- Zn3Hg2S5 [R3m, rhombohedral]: PET-OMat-S (machine-learned potential) incompressibility 59 GPa
- FeTa [Pm-3m, cubic]: DFT-r2SCAN incompressibility 204 GPa
- B2 FeCo, (110) surface, 11.9 Å slab: vdW-DF specific surface energy 2.35 J m-2
- NbLiS3 [R3c, rhombohedral], (11-20) surface, 9.5 Å slab: DFT (LDA) electron affinity (EA) 5.37 eV
- Au3In [I4/mmm]: revPBE average DOS within approximately ±0.2 eV of the Fermi level 0.298 states/eV per atom, average Fermi velocity 10.99 10⁵ m/s
- Mo7In [Im-3m, cubic]: DFT-PBE frequency of the highest optical mode at Γ in the computed cell 282.1 cm^-1, mixing enthalpy (reference states: Mo and In, both in space group Im-3m) 237.9 meV atom⁻¹
- ZB GaAs: PBE+D3(BJ) (remark: doubtful: it includes the strain energy of another functional's geometry) formation energy from the elements -0.30 eV per atom [measured: formation enthalpy = -71 kJ/mol (298 K, thermochemical tables)]
- SnTiSe4 [Imma, orthorhombic], (110) surface, 5.2 Å slab: DFT-PBE electron affinity (EA) 5.08 eV
- Cs2PdBr4 [P4/mmm]: HSE06@PBE calculated HOMO-LUMO energy gap ΔE_HL 2.876 eV
- PtMnSb [F-43m, cubic], (110) surface, 8.8 Å slab: DFT-PBEsol work function φ 4.40 eV
- Nb5C2N3 [P-6m2, hexagonal]: DFT-r2SCAN formation energy from the elements -0.92 eV per atom
- MoSiAs [P4/nmm, tetragonal], Al at the Si position, 1-in-8 replacement: DFT-PBE average DOS within approximately ±0.4 eV of the Fermi level 0.528 states/eV per atom
- YNbO4 [P2/c], (001) surface, 13.1 Å film: MACE-MPA-0 (machine-learned potential) specific surface energy 0.84 J m-2
- wurtzite InN [P63mc, hexagonal], (10-10) surface, 12.2 Å slab: HSEsol valence band maximum below the vacuum level 5.79 eV
- Cu3Si, (100) surface slab, thickness: approx. 7 Å: DFT-PBEsol work function φ 4.68 eV
- Ti2SnSiO8 [I-4m2]: DFT-r2SCAN formation energy from the elements -2.57 eV per atom
- Al4Eu [I4/mmm, tetragonal]: DFT-r2SCAN average DOS within approximately ±0.4 eV of the Fermi level 0.537 states/eV per atom, spin polarization near the Fermi level 50.48 %, largest on-site spin moment 6.508 μ_B
- TiSnS3Te [P3m1], under -0.5% of biaxial strain in the (0001) plane (on the ordered crystal's own axes): r2SCAN+rVV10 average DOS within approximately ±0.4 eV of the Fermi level 0.179 states/eV per atom
- cubic ZnS, (110) surface, 9.6 Å slab: DFT (LDA) (remark: doubtful: it includes the strain energy of another functional's geometry) specific surface energy 0.63 J m-2
- YScN2 [C2/m], (010) surface, 5.0 Å film: DFT-PBE nearest-neighbor distance averaged over all atoms 2.166 angstrom, film thickness (nucleus to nucleus) 3.292 angstrom, smallest interatomic separation 2.038 angstrom
- Na2BrF [P4/mmm, tetragonal]: revPBE Debye temperature from elastic wave velocities 259.9 K
- laitakarite (Bi4Se3): PBE0 calculated largest E_g near the Fermi energy 0.781 eV, calculated HOMO-LUMO energy gap ΔE_HL 0.781 eV
- beta-GaN, (110) surface, 8.0 Å slab: DFT-PBE specific surface energy 1.71 J m-2
- argutite (GeO2), (100) surface, 11.1 Å slab: PBE+D3 valence band maximum below the vacuum level 8.34 eV